Computed values

HSE run on Ge2NiPtZr2 (R3m) finished: calculated band gap E_g = 1.13 eV
LDA run on Ag2AlSbTe4 (I-4) finished: calculated band gap E_g = 0.57 eV
DSH run on CdGaInSe2Te2 (C2) finished: calculated band gap E_g = 2.06 eV
HSEsol run on Ga3Al2AsSb4 (Imm2), -0.75% uniaxial strain along [010] finished: calculated band gap E_g = 0.93 eV
HISS run on MoNbRu4 (P-6m2) finished: calculated band gap E_g = 0.00 eV
HSE run on BeMg3Te4 (Cm), -1.5% uniaxial strain along [010], other dimensions held finished: calculated band gap E_g = 3.11 eV
HSE run on AlBa3O (Pm-3m) finished: calculated band gap E_g = 0.00 eV
TPSSh run on AsNbOs (F-43m) finished: calculated band gap E_g = 0.81 eV
HSE run on AlAsGaIn2P3 (Cm), biaxially strained by +1% in the (010) plane, cell otherwise fixed finished: calculated band gap E_g = 1.61 eV
GGA-PBEsol run on AsCa4F2P (Pmm2) finished: calculated band gap E_g = 0.83 eV
GW (G0W0 from r2SCAN) run on AgCuSe4Y2 (Cm) finished: calculated band gap E_g = 2.26 eV
HSE run on ordered PbS0.75Se0.25 (P4/mmm), at the lattice parameters of Ca4S3Se finished: calculated band gap E_g = 0.16 eV
HSE run on AgGa4InS4Se4 (P-42m) finished: calculated band gap E_g = 1.32 eV
HSE run on Mg3ZnO4 (Cmmm), +2% biaxial strain in the (001) plane finished: calculated band gap E_g = 4.95 eV
HSEsol+SOC run on SnVZr (I4/mmm) finished: calculated band gap E_g = 0.00 eV
DD-RSH-CAM run on 2H-AgAlO2, uniaxially strained by +1.5% along [1-100] finished: calculated band gap E_g = 3.45 eV; vs experimental value: unstrained AgAlO2 (β, cristobalite type): band gap = 2.83 eV
r2SCAN+D3(BJ) run on Zr2PbGeS6Se2 (Cm) finished: calculated band gap E_g = 0.69 eV
HSE run on HfSe2 (Pnma) finished: calculated band gap E_g = 0.84 eV; vs experimental value: HfSe2 (1T octahedral layered, P-3m1): band gap = 1.13 eV
r2SCAN+rVV10 run on Ir2Ni2V (C2/m) finished: calculated band gap E_g = 0.00 eV
HSE run on rock-salt CaO, (111) in-plane biaxial strain of -1.6% finished: calculated band gap E_g = 5.22 eV; vs experimental value: unstrained CaO (rocksalt, Fm-3m): band gap = 6.9 eV
sX-LDA run on orthorhombic Sb2Se3 (Pnma), -3% biaxial strain in the (010) plane finished: calculated band gap E_g = 1.01 eV; vs experimental value: unstrained Sb2Se3 (orthorhombic, Pnma): band gap = 1.2 eV
HSE06+D3 run on Mg2S2Sc2Se3 (P-3m1) finished: calculated band gap E_g = 2.19 eV
TPSS run on Mo4NbW (Cmm2) finished: calculated band gap E_g = 0.00 eV
MS0 run on AsGa2InSb2 (P3m1), (10-10) in-plane biaxial strain of -1.5% finished: calculated band gap E_g = 0.00 eV